DFT results

SnSiC2 (P3m1), -2.25% biaxial strain in the (0001) plane
functional: GW (G0W0@PBE)
calculated minimum direct band gap: 2.914 eV

monoclinic ordered Hf0.75Zr0.25S1.25Se0.75 (Pm, no. 6), +1.5% uniaxial strain along [100]
functional: DFT (LDA)
calculated minimum direct band gap: 0.267 eV

trigonal ordered Sc0.5In0.5N (P3m1, no. 156), -2% biaxial strain in the (0001) plane
functional: GW (G0W0@PBE)
calculated minimum direct band gap: 2.173 eV

MgS (F-43m)
functional: PBE0@PBE
calculated minimum direct band gap: 5.211 eV

rhombohedral ordered Sc0.5Ga0.5N (R-3m, no. 166), +1% biaxial strain in the (0001) plane
functional: DFT (LDA)
calculated minimum direct band gap: 2.871 eV

tetragonal ordered Mg0.5Hg0.5S (P-4m2, no. 115)
functional: GW (G0W0@PBE)
calculated minimum direct band gap: 1.982 eV

B1 FK, +1% uniaxial strain along [001]
functional: r2SCAN+D3(BJ)-ATM
calculated minimum direct band gap: 6.942 eV
expt.: unstrained FK (Fm-3m): band gap = 10.9 eV

cubic perovskite CdF3K
functional: DFT (LDA)
calculated minimum direct band gap: 4.966 eV

trigonal Al2As3In (P3m1, no. 156)
functional: GW (G0W0@LDA)
calculated minimum direct band gap: 1.155 eV

cubic CsF3Sn (Pm-3m, no. 221)
functional: HSE06@PBE
calculated minimum direct band gap: 2.222 eV

galena (PbS) (Fm-3m, no. 225), +2.4% shear strain between [001] and [110]
functional: HSE06@PBE
calculated minimum direct band gap: 0.839 eV
expt.: unstrained PbS (rocksalt, Fm-3m): smallest direct gap = 0.41 eV (300 K)

hexagonal In2PSbSr (P63mc, no. 186), +1% uniaxial strain along [0001]
functional: PBE0@PBE
remark: doubtful: the step to a band edge, which was taken from another method's bands, may not hold here
calculated minimum direct band gap: 0.541 eV

monoclinic O4Ru (C2/c, no. 15), at 2 GPa
functional: HSE06@PBE
calculated minimum direct band gap: 3.664 eV

1T-HfS2 (P-3m1), +2% uniaxial strain along [1-100], other dimensions held
functional: HSE06@PBE
calculated minimum direct band gap: 2.787 eV

cubic GaN
functional: GW (G0W0@PBE)
calculated minimum direct band gap: 2.590 eV
expt.: band gap = 3.3 eV (zincblende, low temperature)

spinel Ga2O4Zn
functional: HSE06@PBE
calculated minimum direct band gap: 4.103 eV

orthorhombic O2Si (Fddd, no. 70)
functional: HSE06@PBE
calculated minimum direct band gap: 7.535 eV
expt.: O2Si (P42/mnm): optical gap = 8.75 eV (single crystal, 290 K, optical absorption threshold)

orthorhombic CsFeS2 (Immm, no. 71), -1.5% biaxial strain in the (001) plane
functional: DFT-PBEsol
calculated minimum direct band gap: 0.873 eV

orthorhombic S3TaTl (Pnma, no. 62)
functional: PBE0@PBE
calculated minimum direct band gap: 1.921 eV
expt.: band gap = 0.78 eV (chain structure of edge-sharing double octahedra, powder, optical measurement)

tetragonal ordered CsCl0.2Br0.8 (I4/m, no. 87), +3% shear strain between [100] and [001]
functional: BLYP
calculated minimum direct band gap: 4.223 eV

GaAl6P7 (R3m), +1% uniaxial strain along [1-100]
functional: revPBE
calculated minimum direct band gap: 2.119 eV

TiGeC2 (P63mc), -0.8% biaxial strain in the (0001) plane
functional: GW (G0W0@PBE)
calculated minimum direct band gap: 1.674 eV

monoclinic BaO6Sn3Sr2 (C2, no. 5), -3.6% biaxial strain in the (001) plane
functional: HSE03
calculated minimum direct band gap: 0.576 eV

monoclinic AgAlMo2O8 (P2, no. 3), -4.5% biaxial strain in the (001) plane, other dimensions held
functional: HSE06@PBE
calculated minimum direct band gap: 2.283 eV

Ga4Te2SeS (P3m1)
functional: DFT (LDA)
calculated minimum direct band gap: 0.415 eV

monoclinic AlN3Sc2 (C2/c, no. 15), +1% biaxial strain in the (100) plane
functional: DFT-PBE
calculated minimum direct band gap: 1.558 eV

HfZrO4 (P21/m), -1.5% biaxial strain in the (010) plane
functional: HSE06@PBE
calculated minimum direct band gap: 6.261 eV

wurtzite GaSb, at 4 GPa
functional: hybrid DFT (HSE06)
calculated minimum direct band gap: 0.913 eV
expt.: GaSb (P63mc): band gap = 0.84 eV (nanostructure, monochromated valence EELS onset)

orthorhombic ordered Hf0.75Zr0.25O2 (Amm2, no. 38), +2.25% shear strain between [010] and [100]
functional: HSE06@PBE
calculated minimum direct band gap: 6.348 eV

AgCu3O2 (R-3m)
functional: GW (G0W0@LDA)
calculated minimum direct band gap: 1.465 eV

InGaS2, sheet, on the lattice of InGaSe2
functional: PBE+D3(BJ)
calculated minimum direct band gap: 1.340 eV

monoclinic ordered GaSe0.875S0.125 (Cm, no. 8), +1.5% shear strain between [100] and [010]
functional: HSE06@PBE
calculated minimum direct band gap: 1.570 eV